Computed values

| formula | space group | system | method | result | lab value |
|---|---|---|---|---|---|
| cubic ZrPtSi | F-43m | - | DFT-r2SCAN | atomic volume 19.0 Å^3/atom | ZrPtSi (Pnma): volume 16.17 Å³/atom (295 K, diffraction) |
| cubic Li2PtGa(111) | F-43m | - | DFT-r2SCAN | specific surface energy 0.80 J m⁻² | - |
| Ti3ZnGa8 | P4/mmm | - | DFT-r2SCAN | atomic volume 15.2 Å^3/atom | - |
| hexagonal Hf2TaC2Sb | P63/mmc | - | DFT-r2SCAN | crystal density 12.57 g/cm3; energy relative to the most stable decomposition products 66 meV atom⁻¹; cohesive energy 7.19 eV per atom; total DOS at the Fermi energy 0.35 per eV per atom | - |
| Ag2OsO6 | P42/mnm | - | DFT-PBEsol | crystal density 7.78 g/cm3; energy relative to the most stable decomposition products 143 meV atom⁻¹; total DOS at the Fermi energy 0.55 per eV per atom | - |
| hexagonal Ba5Ru2O9I2 | P63mc | - | DFT-HSE06 | calculated Eg^dir 2.56 eV | - |
| monoclinic Sc2NiGe6 | C2/m | - | BEEF-vdW | crystal density 5.97 g/cm3; energy relative to the most stable decomposition products 24 meV atom⁻¹; total DOS at the Fermi energy 0.27 per eV per atom | - |
| cubic Li2CuZn | Fm-3m | - | DFT-r2SCAN | atomic volume 13.2 Å^3/atom | - |
| monoclinic BeAl4B2O10 | Pc | spin-unpolarized | DFT-r2SCAN | atomic volume 7.8 Å^3/atom | - |
| monoclinic Sr2LaTaO6 | P21/c | - | DFT-HSE06 | calculated band gap 5.32 eV | - |
| Mg2OsBr6 | R-3 | - | r2SCAN+rVV10 | ΔHf -1.05 eV per atom | - |
| hexagonal Re3C2 | P63/mmc | - | DFT-r2SCAN | ΔHf 0.00 eV per atom | - |
| tetragonal Pm31MgN31S | I4mm | - | DFT-r2SCAN | atomic volume 16.7 Å^3/atom | - |
| orthorhombic SrAl2S4 | Cccm | - | DFT-r2SCAN | crystal density 2.71 g/cm3; energy relative to the most stable decomposition products 9 meV atom⁻¹; cohesive energy 4.66 eV per atom | - |
| Na2SO4 | Fddd | - | DFT-r2SCAN | crystal density 2.73 g/cm3; energy relative to the most stable decomposition products 8 meV atom⁻¹; cohesive energy 4.30 eV per atom | Na2SO4 (thenardite, Fddd): density 2.66 g/cm³ (from specific gravity) |
| monoclinic Si7C7H9 | Cm | - | DFT-r2SCAN | ε∞ (r2SCAN) 3.87 | - |